Compound  Space group  Case  Theory  Remark  Result  experiment
rhombohedral B5PAs3Sb  R3m  -  DFT (r2SCAN)  -  lowest optical phonon at the zone centre (negative if imaginary) 86.52 cm⁻¹  -
WC-type ZrS  -  +2% biaxial strain in the (10-10) plane, other dimensions held  DFT (r2SCAN)  -  mean distance to the nearest neighbour 2.671 Å; shortest distance from S to its first shell of neighbours 2.671 Å; longest distance from S to its first shell of neighbours 2.684 Å  -
trigonal CrHfAs2  P-3m1  +2% biaxial strain in the (0001) plane, other dimensions held  PET-OMat-S (machine-learned potential)  -  highest zone-centre vibration of the computed cell 218.6 cm⁻¹; energy relative to the unstrained cell 9.250 meV/atom; mean in-plane stress, positive in tension 3.631 GPa  -
rhombohedral InBiO3  R-3  -  DFT (r2SCAN)  -  volume 14.3 Å³ per atom  InBiO3 (Pna21): volume 13.99 Å³/atom (diffraction)
monoclinic NbSe2Br2  C2/m  on the lattice of NbSe2I2  PET-OMAD-S+D3(BJ) (machine-learned potential)  doubtful: it relaxed to a cell whose proportions differ from the given one's by over 8%; without LO-TO splitting  highest zone-center phonon 331 cm⁻¹  -
monoclinic GaAlS3  Cc  -  SevenNet-0 (machine-learned potential)  -  formation energy -0.86 eV per atom  -
hexagonal NaGaSi  P63/mmc  -  hybrid DFT (HSE06)  -  volume 22.9 Å³ per atom  -
SrZnWO5  C2/c  -  r2SCAN+D3(BJ)-ATM  -  formation energy -2.51 eV per atom  -
orthorhombic CaZr2Ir2  Fmmm  -  PET-OMAD-S (machine-learned potential)  -  volume 21.9 Å³ per atom  -
MgTlO6I  P312  -  DFT-PBEsol  -  elastic constant C33 166.0 GPa; elastic constant C44 38.95 GPa; Poisson's ratio (Hill average) 0.319; longitudinal speed of sound in a polycrystal 5.269 km/s; transverse speed of sound in a polycrystal 2.717 km/s; elastic Debye temperature 393.6 K  -
Mg2V2O7  P-1  +0.8% uniaxial strain along [100]  MACE-MPA-0 (machine-learned potential)  -  energy relative to the unstrained cell 0.254 meV/atom; uniaxial stress, positive in tension 0.811 GPa  -
rhombohedral CaBi2ZrO6  R3  -  r2SCAN0  -  computed band gap 5.31 eV  -